DFT-PBEsol run on Fe2LaBaO6 (Fm-3m), -2% uniaxial strain along [111] finished: V/N = 11.3 A^3/atom
revPBE run on FeNi3 (C2/m), +1% biaxial strain in the (001) plane finished: V/N = 11.5 A^3/atom; vs expt.: unstrained FeNi3 (Pm-3m): volume = 11.14 Å³/atom (diffraction)
TPSS run on tungstic oxide (P2_1/c) (remark: doubtful) finished: V/N = 14.3 A^3/atom; vs expt.: WO3 (P4/nmm): volume = 13.83 Å³/atom (diffraction)
LAK run on CsI (Fm-3m), -3% biaxial strain in the (001) plane finished: V/N = 55.2 A^3/atom; vs expt.: unstrained CsI (Pm-3m): volume = 47.62 Å³/atom (diffraction)
DFT-PBE run on NiPdSi2 (P2_1/m), -1% biaxial strain in the (001) plane finished: V/N = 13.6 A^3/atom
PBE+rVV10L run on Ba3SnHf2O9 (P4/mmm) finished: V/N = 14.6 A^3/atom
rigid-ion Morse (force field) run on cassiterite (tin(IV) oxide) finished: V/N = 12.0 A^3/atom; vs expt.: volume = 11.92 Å³/atom (diffraction)
DFT-PBEsol run on alpha-cobalt metal (P6_3/mmc) finished: V/N = 10.3 A^3/atom; vs expt.: volume = 11.07 Å³/atom (diffraction)
PET-OMat-S (machine-learned potential) run on Ba2CuWO6 (Fm-3m) finished: V/N = 13.9 A^3/atom; vs expt.: Ba2CuWO6 (I4/m): volume = 13.37 Å³/atom (diffraction)
EAM (force field) run on fcc titanium finished: V/N = 17.9 A^3/atom; vs expt.: Ti (P63/mmc): volume = 17.66 Å³/atom (diffraction)
DFT-PBE run on wurtzite magnesium monoxide (P6_3mc) finished: V/N = 12.4 A^3/atom; vs expt.: MgO (Fm-3m): volume = 9.35 Å³/atom (300 K, diffraction)
PET-OMat-S (machine-learned potential) run on ordered W0.5Mo0.5S3 (P4/mmm), at 4 GPa finished: V/N = 24.6 A^3/atom
DFT-r2SCAN run on ZnMg2Li (Fm-3m) finished: V/N = 17.7 A^3/atom
PET-OMAD-S (machine-learned potential) run on ordered Mg0.5Cd0.5Se (P3m1) finished: V/N = 27.2 A^3/atom
PBE+D3(BJ) run on Ca3Ga2O5Cl2 (I4/mmm), +1% uniaxial strain along [110] finished: V/N = 14.2 A^3/atom
PET-OMat-S (machine-learned potential) run on Ru3LiSi2 (P6/mmm) finished: V/N = 15.7 A^3/atom
MACE-MPA-0+D3(BJ) (machine-learned potential) run on Hf2ZrS5Se (P3m1), +0.75% biaxial strain in the (0001) plane finished: V/N = 22.4 A^3/atom
optB88-vdW run on Mg3ZnO4 (R-3m), -0.75% biaxial strain in the (10-10) plane finished: V/N = 9.7 A^3/atom
BLYP run on ordered CdSe0.5Te0.5 (P-4m2) finished: V/N = 35.0 A^3/atom
DFT-PBE run on AlW2Ti2C3 (P3m1), +1% biaxial strain in the (0001) plane finished: V/N = 12.2 A^3/atom
DFT-PBEsol run on behierite (BTaO4) finished: V/N = 8.8 A^3/atom; vs expt.: volume = 8.82 Å³/atom (diffraction)
DFT-PBEsol run on Zr3Al3C5 (P63/mmc) finished: V/N = 12.0 A^3/atom
MACE-MPA-0 (machine-learned potential) run on L12 GaFe3, -0.75% biaxial strain in the (001) plane finished: V/N = 12.2 A^3/atom; vs expt.: unstrained GaFe3 (Pm-3m): volume = 12.45 Å³/atom (diffraction)
SevenNet-0 (machine-learned potential) run on MoZr2HfO8 (P-4m2) finished: V/N = 11.2 A^3/atom
DFT-r2SCAN run on Mo2WN3 (P6_3/mmc) finished: V/N = 10.0 A^3/atom
DFT-r2SCAN run on ordered InP0.375As0.625 (Pm), -1% biaxial strain in the (001) plane finished: V/N = 27.0 A^3/atom
DFT (LDA) run on ordered Mg0.5Zn0.5O (P4/mmm) finished: V/N = 9.2 A^3/atom
DFT-PBEsol run on Mn2Zr Laves phase, no spin finished: V/N = 13.7 A^3/atom
MACE-MPA-0 (machine-learned potential) run on NiCo3Si4 (R3), -3% uniaxial strain along [1-100] finished: V/N = 10.7 A^3/atom
DFT-PBE run on Cd2SnGeO6 (R3), +0.8% biaxial strain in the (0001) plane finished: V/N = 12.8 A^3/atom
DFT-PBEsol run on SnZnPt6 (P4/mmm), -1.2% uniaxial strain along [001] finished: V/N = 15.3 A^3/atom
PET-OMAD-S (machine-learned potential) run on ordered PtGe0.25Si0.75 (Cmc2_1) finished: V/N = 15.2 A^3/atom